[GGA-PBEsol] ZnAlBS4 [I-4]: hole mass (harmonic mean over directions) = 1.089 m_e, shear modulus (Hill average) = 33.25 GPa, Young's modulus (Hill average) = 85.32 GPa, elastic constant C11 = 98.70 GPa, elastic constant C12 = 35.29 GPa
[rVV10] hexagonal S2 Ti1 [P63mc]: lowest optical phonon at the zone centre (negative if imaginary) = 24.81 cm⁻¹
[BEEF-vdW] Y2C electride [R-3m], -0.8% isotropic strain within the (0001) plane: volume = 22.6 Å³ per atom [measured: unstrained Y2C (R-3m): volume 22.71 Å³/atom (diffraction)]
[SCAN+rVV10] tetragonal Ni2 Pd1 Sn1 [P4/mmm] (remark: doubtful: the average over energy may be far from the value at the Fermi level itself, and can even change the other way): density of states within about 0.2 eV of the Fermi level = 0.563 states/eV per atom
[GGA-PBEsol] tetragonal PdO [P42/mmc]: calculated band gap = 0.00 eV [measured: optical gap 0.8 eV (298 K, Kramers-Kronig analysis)]
[HSE06] tetragonal Au1 In2 Ti1 [P4/mmm] (remark: without LO-TO splitting): top optical phonon = 230 cm⁻¹
[optPBE-vdW] orthorhombic ordered ScAgAl0.25Ga0.75 [Imm2] (remark: doubtful: the cell and its end members may not have kept one structure): energy of mixing from ScAgGa and ScAgAl in the P-6m2 structure = -1.187 meV/atom
[PBEsol+SOC] cubic Al2 Ru1 Ti1 [Fm-3m], constrained to the TiAgAl2 lattice: net moment = 0.11 μB per atom
[PET-OMat-S (machine-learned potential)] cubic Ir1 Sn1 Ta1 [F-43m]: volume = 20.1 Å³ per atom
[PET-OMat-S (machine-learned potential)] tetragonal Pt3 Ta1 Zn2 [P4/mmm]: shear modulus (Hill average) = 69.13 GPa, Young's modulus (Hill average) = 184.0 GPa, elastic constant C11 = 295.9 GPa, elastic constant C12 = 105.6 GPa, elastic constant C13 = 153.5 GPa, elastic constant C33 = 218.7 GPa
[GGA-PBEsol] hexagonal C1 Cu1 Mo2 [P63/mmc], constrained to the Nb2CuC lattice: density of states within about 0.2 eV of the Fermi level = 0.567 states/eV per atom
[r²SCAN+D4] CaF2 [Pnnm]: energy relative to the fluorite structure = 88.34 meV/atom
[r²SCAN] beta-Ga2O3: volume = 10.6 Å³ per atom [measured: volume 10.44 Å³/atom (273 K, diffraction)]
[rev-vdW-DF2] hexagonal B2 Ir1 [P63/mmc] (remark: doubtful: it includes the strain energy of another functional's geometry): energy of formation = -0.03 eV per atom
[GGA-PBEsol] monoclinic ordered Ba0.5Sr0.25Ca0.25S [P2/m]: energy of formation = -2.15 eV per atom
[GGA-PBEsol] rhombohedral In1 Li1 Se2 [R-3m] (remark: without LO-TO splitting): top optical phonon = 270 cm⁻¹
[GGA-PBEsol] triclinic In2 Mn1 S2 Se2 [P1] (remark: without LO-TO splitting): top optical phonon = 306 cm⁻¹
[r²SCAN+SOC] Nb2VMoC4 [R3m] (remark: doubtful: it includes the strain energy of another functional's geometry): energy of formation = -0.44 eV per atom
[ωB97X] cubic Ge3 P4 [P-43m]: calculated band gap = 4.90 eV
[MACE-MPA-0 (machine-learned potential)] tetragonal Al4 Cu2 Ni1 [I4/mmm] (remark: without LO-TO splitting): top optical phonon = 365 cm⁻¹
[HSE06] tetragonal Ba1 Mo1 N2 [P4/nmm]: calculated band gap = 0.00 eV
[BLYP] Hg4SSe2Te [P4/mmm]: energy of formation = -0.13 eV per atom
[HSE06+BSE] wolframite-type InVO4: binding energy of the lowest direct exciton = 0.431 eV, energy of the lowest bright exciton = 2.597 eV
[vdW-DF2] orthorhombic Ca1 In4 La1 [Imm2]: energy of formation = -0.37 eV per atom